Computed values

Sr(H2PO2)2 in C2/c was studied in a calculation of Ce³⁺'s light (PBEsol ΔSCF and a learned potential's force constants), where its linewidth of each of the two Ce(III) emission sub-bands at room temperature equals 223 meV.
CsKS3 in Cmc21 was studied in r2SCAN+rVV10, where its calculated band-gap energy equals 1.70 eV.
GaAs subjected to +0.3% strain with Hg impurities at a density of 1×10¹³ cm⁻³ was studied in VASP (r2SCAN), where its BE equals 35.2 meV, its √⟨r²⟩ equals 2.94 nm and its freeze-out temperature equals 43.3 K.
Within our DFT code (PBEsol), SiC: 4H-SiC with 2 N and 1 Si added, structure 20e8f4 is found to have a total energy change from the initial state of -4.43 eV.
LaAu in No. 221 was studied in DFT-PBE, where its density ρ equals 10.27 g/cc, its energy relative to competing phases equals 49 meV atom⁻¹, its E_coh equals 4.42 eV per atom and its Fermi-level density of states equals 0.90 per eV per atom.
Within our DFT code (PBEsol), Si: silicon with 1 C and 2 Si added, in charge state +2, structure 935428 is found to have a total energy change from the initial state of -2.46 eV.
the F–Si–O–Si(O)(O)–F surface dimer (strain ε = +1%) was studied in Quantum ESPRESSO (PBE, equivalent core), where its core-level shift (CLS) of O 1s equals 0.12 eV and its ΔEB(Si 2p) of the right atom equals 4.25 eV.
Li₂Ca₃Rh₇ in No. 166 was studied in DFT-r2SCAN, where its E_f equals -0.32 eV per atom.
Within VASP (PBEsol), Ge, doped with 10^18 cm⁻³ Cd, grown at 900 °C (remark: in holes, at the solubility limit) is found to have a base-10 logarithm of the doping limit per cm³ of 19.08.
H3CO–Si–NH–Si(O)–Cl dimers was studied in DFT-PBE, where its E_strain + E_steric equals 0.82 eV per dimer.
Within DFT-r2SCAN, HoAgPb in No. 186 (remark: 4f moments left out) is found to have a net magnetic moment μ of 0.00 μB/atom.
Within r2SCAN+rVV10, Ce(NH₂)N in No. 11 is found to have a net magnetic moment μ of 0.00 μB/atom.
Within our DFT code (r2SCAN), GaSb (dopant: Be, doping density: 10^19.55/cm³, growth: 700 °C at anion share 1) is found to have a log10 of the hole concentration in cm⁻³ of 19.55, a base-10 logarithm of the equilibrium solubility in cm⁻³ of 20.65 and a supersaturation in energy terms of -0.623 eV.
The (102) surface of CaMgSi in Pnma was studied in DFT-r2SCAN, where its specific surface energy equals 0.98 J/m2.
Within r2SCAN+rVV10, KPtBr₃ in No. 14 is found to have a density ρ of 5.18 g/cc, an energy relative to competing phases of 101 meV atom⁻¹ and an E_coh of 3.23 eV per atom.
A (111̄)-oriented surface of yttrium thiophosphate (YPS₄) in No. 12 was studied in r2SCAN+rVV10, where its specific surface energy equals 0.27 J/m2.
Within r2SCAN+rVV10, a (210)-oriented surface of antiperovskite La₃PbC is found to have a specific surface energy of 1.08 J/m2.
Within DFT-HSE06, SrZn₂As₂ in No. 164 is found to have a calculated band-gap energy of 1.15 eV.
Within DFT-PBE, CaAu in No. 11 is found to have an E_f of -0.82 eV per atom.
Within r2SCAN+rVV10, CaSn₂Cl₆ in No. 166 is found to have an E_f of -1.67 eV per atom.
Within r2SCAN (on a learned potential's structures, which DFT didn't relax again where its forces were small, with any size correction from that potential's own relaxations), trigonal yttrium oxyfluoride (ion: Cu, by: interstitial, directions: 1) is found to have an activation energy for interstitial copper hopping of 2.07 eV.
Within DFT-r2SCAN, La5Rh4P in Immm is found to have an E_f of -0.93 eV per atom.
Within our DFT code (r2SCAN), Ge, doped with 10^19.95 cm⁻³ Ga, grown at 425 °C (remark: an upper limit) is found to have a compensating charge density (log10 of the value in cm⁻³) of 12.
A (011)-oriented surface of Ca₃Au in No. 62 was studied in DFT-PBE, where its specific surface energy equals 0.57 J/m2.
A neutral O vacancy in calcium ferrate(IV) (CaFeO₃) in No. 74 (under oxygen-rich conditions) was studied in DFT-r2SCAN, where its defect formation energy equals 1.74 eV.
Within DFT-r2SCAN, Mg2ZnF6 in P42/mnm is found to have an E_f of -3.42 eV per atom.
Within RPBE, a (001)-oriented surface of ThMn₂Ge₂ in No. 139 is found to have a final-state energy EFS for CH₄ dissociation (adjacent fragments, RPBE) of 0.07 eV.
Within DFT-r2SCAN, PaNiGa5 in P4/mmm is found to have a net magnetic moment μ of 0.00 μB/atom.
Na at the Cd position in CdInBr₃ in No. 62 was studied in r2SCAN+rVV10, against HSE06's band edges, where its deepest defect energy level (above the VBM or below the CBM, whichever is closer) equals 0.68 eV and its dopant's acceptor transition level relative to the VBM equals 0.68 eV.
Within DFT-r2SCAN, a (111)-oriented surface of B2 MgAu in No. 221 is found to have a work function Φ of 3.94 eV.
Within r2SCAN+rVV10, stishovite (SiO2) in P42/mnm is found to have a density ρ of 4.29 g/cc and an E_coh of 6.47 eV per atom. Experiment gives it a density of 4.291 g/cm³ (stishovite) and a cohesive energy of 1809.7 kJ/mol (stishovite, 298 K, enthalpy of atomisation from thermochemical data).
⅔ H + ⅓ OH on diamond (111) was studied in VASP (PBE), where its grafting energy equals 0.340 eV per site, its ionisation energy equals 3.90 eV and its χ equals -0.235 eV.